Calculated properties

HSE gives Pb2Tl2S3 (C2/m, monoclinic) (-2% equibiaxial strain in (001)) a calculated smallest direct gap of 1.409 eV. HSE06+D3(BJ) predicts that LuH2Br (R-3m, rhombohedral) has a calculated smallest direct gap of 2.730 eV, a hole mass (harmonic mean over directions) of 0.242 m_e, a shear modulus (Hill average) of 30.05 GPa, a Young's modulus (Hill average) of 74.36 GPa, an elastic constant C11 of 153.3 GPa and an elastic constant C12 of 36.49 GPa. GW (G₀W₀@r2SCAN) predicts that SnSi2 (I-4m2) (-2% biaxial strain in the (001) plane) has a calculated smallest direct gap of 0.845 eV. M06-SX predicts that GaCuBe2S4 (I-42m, tetragonal) has a calculated smallest direct gap of 3.847 eV. B1WC predicts that NaBaScWO6 (F-43m) has a calculated smallest direct gap of 3.613 eV. HSEsol gives zinc blende Si0.5Ge0.5 (under uniaxial strain of -0.5% in the [110] direction) a calculated smallest direct gap of 2.523 eV. RS-DDH+SOC predicts that TaAgCl6 (R-3, rhombohedral) (+0.75% equibiaxial strain in (0001)) has a calculated smallest direct gap of 4.112 eV. M08-HX gives SnPbMg2S4 (P2/m, monoclinic) a calculated smallest direct gap of 3.678 eV. GGA-PBEsol gives isokite (MgCaPO4F) (applied [100]–[010] shear of +1.12%) a calculated smallest direct gap of 5.732 eV. PBEsol+D3 predicts that rhombohedral Al4C3 (R-3m) (+0.75% biaxial strain in the (11-20) plane) has a calculated smallest direct gap of 1.862 eV. DFT-LDA predicts that SnCd3Se4 (I-42m, tetragonal) (lattice fixed to that of Cd3ZnSe4) has a calculated smallest direct gap of 1.013 eV. HSE predicts that BaB2SnO6 (R-3, rhombohedral) (-0.5% equibiaxial strain in (0001)) has a calculated smallest direct gap of 6.048 eV. HSE gives Ti3HfSi2C6 (P3m1, trigonal) a calculated smallest direct gap of 1.551 eV. DD-RSH-CAM gives ZrSrO3 (R-3, rhombohedral) a calculated smallest direct gap of 7.870 eV. HSE gives Hg3ZnSeTe3 (Pmm2) a calculated smallest direct gap of 0.312 eV. GGA-PBEsol gives AlLu3C2F4 (Cm, monoclinic) a calculated smallest direct gap of 1.371 eV. GGA-PBEsol gives Ti2ScKO6 (Imm2, orthorhombic) a calculated smallest direct gap of 2.399 eV. DD-RSH-CAM gives Mg2SeTe (R-3m) a calculated smallest direct gap of 2.113 eV. GGA-PBEsol predicts that rhombohedral BiBa2SbO6 (pressure: 2 GPa) has a calculated smallest direct gap of 2.775 eV. HSE06+D3(BJ) predicts that AlTe (R3m, rhombohedral) (pressure: 6 GPa) has a calculated smallest direct gap of 2.725 eV. HISS+SOC predicts that Cd5MgS6 (R3, rhombohedral) (lattice fixed to that of MgCd5Se6) has a calculated smallest direct gap of 2.560 eV. HSE gives SrAu2O4 (I41/a) a calculated smallest direct gap of 3.247 eV. rev-vdW-DF2 predicts that InSc3YN5 (Imm2, orthorhombic) has a calculated smallest direct gap of 0.697 eV. HSE gives antiperovskite Mg3NBi a calculated smallest direct gap of 1.466 eV and a hole mass (harmonic mean over directions) of 0.155 m_e. RS-DDH gives Tl2HSBr (P2_1/m, monoclinic) (under uniaxial strain of +2% in the [100] direction) a calculated smallest direct gap of 2.791 eV. r²SCAN gives ZrLiRb2OF5 (I4mm, tetragonal) a calculated smallest direct gap of 5.563 eV. HSE gives Ba2CN2Cl2 (C2/m, monoclinic) (lattice fixed to that of Sr2CN2Cl2) a calculated smallest direct gap of 5.458 eV. HSEsol+SOC predicts that ordered Mg0.5Zn0.5Te (I-42d, tetragonal) has a calculated smallest direct gap of 2.428 eV. DFT-LDA predicts that SrBa2O3 (Cmcm, orthorhombic) (pressure: 4.5 GPa) has a calculated smallest direct gap of 2.588 eV. N12-SX gives GaAl3P3Sb (Amm2) a calculated smallest direct gap of 1.263 eV. TASK gives ScInN2 (Pmn21) a calculated smallest direct gap of 2.519 eV. r2SCAN0 gives ordered In0.5Ga0.5N (I-42d, tetragonal) a calculated smallest direct gap of 2.380 eV. As measured, In0.5Ga0.5N (alloy, wurtzite, P63mc) has a band gap of 1.75 eV (film, 295 K, optical absorption).